| Crystal | Space group | Case | Theory | Result | experimental value |
|---|---|---|---|---|---|
| 3C-SiC | F-43m, cubic | 3 GPa | LDA | calculated lowest direct bandgap 4.525 eV | SiC (3C, F-43m) at ambient pressure: smallest direct gap 6.0 eV (298 K) |
| rock-salt TiN | Fm-3m, cubic | - | optB88-vdW | density of electronic states g(E) within roughly 0.2 eV on either side of the Fermi level 0.433 states/eV per atom; mean Fermi speed 6.853 10⁵ m/s; orientationally averaged unscreened plasma frequency 7.567 eV; product of resistivity and electron mean free path, averaged over directions 6.064 10⁻¹⁶ Ω m² | plasma energy 7 eV |
| face-centered cubic Hf | - | - | PBEsol | theoretical density 13.72 g/cm3; avg. NN distance rNN 3.126 Å; unit-cell edge length a 4.420 Å; average distance from the Hf site to its 12 nearest neighbors 3.126 Å | Hf (hcp, P63/mmc): density 13.1 g/cm³ (293 K) |
| GaAl2N3 | I4/mmm | -2.25% biaxial strain in the (100) plane | PBE | mean atomic volume 8.7 Å³ per atom | - |
| wurtzite CdSe | - | 0.5 GPa | Stillinger-Weber (force field) | mean atomic volume 27.4 Å³ per atom | CdSe (P63mc) at ambient pressure: volume 28.05 Å³/atom (diffraction) |
| zinc-blende SiGe | F-43m, cubic | - | PET-OMAD-S (machine-learned potential) | bulk modulus B 77 GPa | - |
| B1 CsCl | - | - | LDA | mean atomic volume 38.0 Å³ per atom | volume 43.24 Å³/atom (diffraction) |
| A15 Nb3Sn | Pm-3n, cubic | biaxially strained by +1% in the (001) plane | PBEsol | mean atomic volume 18.3 Å³ per atom | unstrained Nb3Sn (Pm-3n): volume 18.49 Å³/atom (diffraction) |